{"formula": "Sc2CO", "sg": "R-3m", "xc": "r²SCAN", "arithmetic mean of the phonon frequencies [1/cm]": 356, "Debye temp. (from avg. phonon frequency) [K]": 683, "largest gap in the vibrational density of states (VDOS) [1/cm]": 0, "zero-point energy [meV/atom]": 66.2, "specific heat at constant volume at 298 K [J g⁻¹ K⁻¹]": 0.657}
{"formula": "ordered Ba0.5Ca0.5Se", "sg": "R-3m", "xc": "r²SCAN+rVV10 and r²SCAN", "average LO phonon energy [meV]": 26}
{"formula": "Ba3Ge6O12N2", "sg": "P-3", "xc": "r²SCAN", "average phonon frequency of the Ba atoms [1/cm]": 82, "average phonon frequency of the Ge atoms [1/cm]": 294, "average phonon frequency of the O atoms [1/cm]": 439, "average phonon frequency of the N atoms [1/cm]": 638}
{"formula": "MgBa2SbAs", "sg": "Cmc2_1", "case": "holes", "xc": "HSE06 + SOC", "largest ratio of power factor to scattering time at 300 K [×10¹⁰ W/(m K² s)]": 5.2, "largest ratio of power factor to scattering time at 600 K [×10¹⁰ W/(m K² s)]": 14, "largest ratio of power factor to scattering time at 900 K [×10¹⁰ W/(m K² s)]": 22}
{"formula": "SrLa3Mn3CrO12", "sg": "R3", "case": "at 600 K", "xc": "r²SCAN+U", "lattice contribution to the thermal conductivity [W/(m·K)]": 1.5, "kL (no isotope scattering) [W/(m·K)]": 1.5, "lattice thermal conductivity including grain-boundary scattering (100 nm grains) [W/(m·K)]": 1.5, "phononic thermal diffusivity [mm²/s]": 0.46, "volumetric specific heat at constant volume [MJ/(m³ K)]": 3.33, "anharmonic phonon linewidth as a percentage of phonon frequency (weighted by heat capacity)": 7.3}
{"formula": "SnS", "sg": "P-1", "xc": "r²SCAN + SOC", "remark": "The undoped crystal's own electrons and holes change the coefficient by 10 μV/K or more up to 10¹⁸ per cm³ at 900 K, and the second set's often at heavier doping and lower temperature too. Those values hang on the gap, and on giving electrons and holes the same relaxation time. r2SCAN usually makes a gap too narrow. HSE06 gives these bands a gap of 0.99 eV", "Seebeck coefficient along the most conductive principal axis at 600 K without doping [μV K⁻¹]": -649, "Seebeck coefficient along the most conductive principal axis at 900 K without doping [μV K⁻¹]": -486, "Seebeck coefficient α without doping (second most conductive axis, T = 600 K) [μV K⁻¹]": 522, "Seebeck coefficient α without doping (second most conductive axis, T = 900 K) [μV K⁻¹]": 346, "S (undoped, third-best conducting axis, 600 K) [μV K⁻¹]": 189, "S (undoped, third-best conducting axis, 900 K) [μV K⁻¹]": 71}
{"formula": "Al2SrTe4", "sg": "I422", "case": "temperature: 600 K", "xc": "r²SCAN+rVV10", "κL ∥ a (within one 100 nm grain) [W/(m·K)]": 0.47, "intragranular κ_lat along the b axis (grain size 100 nm) [W/(m·K)]": 0.47, "intragrain lattice thermal conductivity along c for a grain size of 100 nm [W/(m·K)]": 1.3}
{"formula": "CrLiBr4", "sg": "P2/m", "xc": "r²SCAN+U+rVV10", "one-dimensional r.m.s. amplitude of vibration of lithium atoms at 298 K [angstrom]": 0.164, "one-dimensional r.m.s. amplitude of vibration of chromium atoms at 298 K [angstrom]": 0.103, "one-dimensional r.m.s. amplitude of vibration of bromine atoms at 298 K [angstrom]": 0.118}
{"formula": "Ag4Bi3InS8", "sg": "R-3m", "case": "electrons", "xc": "r²SCAN + SOC", "remark": "The undoped crystal's own electrons and holes change the coefficient by 10 μV/K or more up to 10²⁰ per cm³ at 300 K, up to 10²⁰ at 600 K and up to 10²⁰ at 900 K, and the second set's often at heavier doping and lower temperature too. Those values, of which some even have their sign reversed, hang on the overlap, and on giving electrons and holes the same relaxation time. r2SCAN can close a real gap. HSE06 gives these bands a gap of 0.06 eV", "thermopower S with 1e+18 carriers/cm³ at 300 K [μV K⁻¹]": 41, "thermopower S with 1e+19 carriers/cm³ at 300 K [μV K⁻¹]": 38, "thermopower S with 1e+20 carriers/cm³ at 300 K [μV K⁻¹]": -16}
{"formula": "AgAlS2 (silver aluminium sulfide)", "sg": "R-3m", "case": "holes", "xc": "r²SCAN + SOC", "thermopower S with 1e+18 carriers/cm³ at 600 K [μV K⁻¹]": 714, "thermopower S with 1e+19 carriers/cm³ at 600 K [μV K⁻¹]": 516, "thermopower S with 1e+20 carriers/cm³ at 600 K [μV K⁻¹]": 319, "thermopower S with 1e+21 carriers/cm³ at 600 K [μV K⁻¹]": 137}
{"formula": "Tl2TeCl6", "sg": "Fm-3m", "experiment": "volume = 28.68 Å³/atom (diffraction)", "xc": "r²SCAN+rVV10", "cell volume per atom [Å^3/atom]": 27.8}
{"formula": "AuOCl", "sg": "R-3", "experiment": "volume = 18.98 Å³/atom (diffraction)", "xc": "r²SCAN", "cell volume per atom [Å^3/atom]": 19.4}